When TaSn<sub>3</sub>SSe<sub>7</sub> (space group P3m1) is calculated with HSE06+D3(BJ), the cell volume per atom is 23.1 Å³/atom.
When Au<sub>2</sub>Al<sub>2</sub>C<sub>3</sub> (space group R3m) (at 3 GPa) is calculated with LDA, the cell volume per atom is 12.6 Å³/atom.
We ran r2SCAN on Sn<sub>4</sub>N (space group Cmce) and found that its cell volume per atom is 22.8 Å³/atom.
When δ-gallium selenide is calculated with HSE06+D3, the cell volume per atom is 25.2 Å³/atom. As measured, it has a volume of 24.41 Å³/atom (diffraction).
When Al<sub>2</sub>Ni (space group I4<sub>1</sub>/amd) is calculated with r2SCAN, the cell volume per atom is 13.9 Å³/atom.
When vanadium monosulfide (VS) (space group Pnma) (ε<sub>biax</sub> = -2.4% in the (010) plane) is calculated with CHGNet 0.3.0 (machine-learned potential), the cell volume per atom is 13.3 Å³/atom. Experimentally, unstrained VS (Pnma) has a volume of 14.11 Å³/atom (diffraction).
We ran MACE-MPA-0 (machine-learned potential) on ScTaCoZn (space group P4mm) and found that its cell volume per atom is 15.8 Å³/atom.
When La<sub>12</sub>Zn<sub>3</sub>Al (space group P4/mmm) is calculated with PET-OMat-S (machine-learned potential), the cell volume per atom is 30.7 Å³/atom.
We ran HSE06 on TaAl<sub>6</sub> (space group C2/m) and found that its cell volume per atom is 16.5 Å³/atom.
We ran GFN1-xTB (tight binding) on Ge (space group C2/m) and found that its cell volume per atom is 25.8 Å³/atom. Measurements on Ge (Fd-3m) find a volume of 22.63 Å³/atom (298 K, diffraction).
When G-phase MnAl<sub>12</sub> (ε<sub>biax</sub> = +0.75% in the (001) plane) is calculated with PBEsol, the cell volume per atom is 15.9 Å³/atom.
We ran HSE06 on In<sub>2</sub>F<sub>3</sub> (space group C2/m) (ε<sub>biax</sub> = -0.75% in the (001) plane) and found that its cell volume per atom is 18.6 Å³/atom.